{"formula": "MgZn2Te3", "sg": "#44", "xc": "PET-OMAD-S (machine-learned potential)", "mean lattice thermal conductivity at 300 K [W/(m K)]": 12.40, "mean lattice thermal conductivity at 300 K with a single isotope of each element [W/(m K)]": 12.82}
{"formula": "Ba3SeO6", "sg": "#148", "xc": "HSE06+BSE", "binding energy of the lowest direct exciton [eV]": 1.105, "refractive index at 589 nm with excitons": 2.021}
{"formula": "alpha-AgGaO2", "xc": "QSGW", "theoretical band gap [eV]": 2.86, "experiment": "optical gap = 2.4 eV (powder, optical onset)"}
{"formula": "Li2TlAlSe4", "sg": "#82", "xc": "MS2", "volume [Å³ per atom]": 25.0}
{"formula": "antiperovskite Mg3NBi", "xc": "vdW-DF-cx", "hole mass (harmonic mean over directions) [m_e]": 0.130}
{"formula": "Nb10GaGe", "sg": "#12", "xc": "DFT-r2SCAN", "density of states within about 0.4 eV of the Fermi level [states/eV per atom]": 0.823, "highest zone-centre vibration of the computed cell [cm⁻¹]": 245.9, "energy of mixing from Nb5Ge and Nb5Ga in the Cmmm structure [meV/atom]": -1.005}
{"formula": "Al3InP2As2", "sg": "#25", "xc": "DFT (LDA)", "formation energy [eV per atom]": -0.45}
{"formula": "Heusler YAu2In", "sg": "Fm-3m", "xc": "DFT (LDA)", "density of states within about 0.2 eV of the Fermi level [states/eV per atom]": 0.391, "mean Fermi velocity [10⁵ m/s]": 8.505}
{"formula": "Sr2SCl2", "sg": "#166", "xc": "PET-OMat-S+D3(BJ) (machine-learned potential)", "shear modulus (Hill average) [GPa]": 13.20, "Young's modulus (Hill average) [GPa]": 33.41, "elastic constant C11 [GPa]": 59.34, "elastic constant C12 [GPa]": 17.38, "elastic constant C13 [GPa]": 14.22, "elastic constant C33 [GPa]": 24.62}
{"formula": "stannite Cu2ZnSnSe4", "case": "+2% biaxial strain in the (110) plane", "xc": "DFT (LDA)", "lowest optical phonon at the zone centre (negative if imaginary) [cm⁻¹]": 61.27}
{"formula": "Hg2SSe", "sg": "#122", "xc": "PET-OMat-S (machine-learned potential)", "shear modulus (Hill average) [GPa]": 15.57, "Young's modulus (Hill average) [GPa]": 41.82, "elastic constant C11 [GPa]": 55.36, "elastic constant C12 [GPa]": 38.73, "elastic constant C13 [GPa]": 38.75, "elastic constant C33 [GPa]": 55.74}
{"formula": "BaMgPd2Cd2", "sg": "#164", "case": "on the lattice of BaMgPd2Zn2", "xc": "DFT-PBEsol", "lowest optical phonon at the zone centre (negative if imaginary) [cm⁻¹]": 46.22}
{"formula": "ZnTiIrGa", "sg": "#216", "xc": "DFT-PBEsol", "remark": "doubtful", "static dielectric constant": 53.5}
{"formula": "FrAgCuPo2", "sg": "#119", "xc": "PET-MAD-S 1.6 (machine-learned potential)", "remark": "doubtful: it relaxed to a cell whose proportions differ from the given one's by over 8%", "volume [Å³ per atom]": 33.0}
{"formula": "Ga6AlAs7", "sg": "#160", "xc": "DFT-r2SCAN", "density [g/cm³]": 5.052, "mean distance to the nearest neighbour [Å]": 2.454, "lattice constant a [Å]": 4.009, "lattice constant c [Å]": 68.70, "mean distance from the As site to its 4 nearest neighbours [Å]": 2.455}
{"formula": "RuPt", "sg": "#187", "xc": "DFT-PBEsol", "phonon-limited resistivity at 300 K [μΩ cm]": 18.7}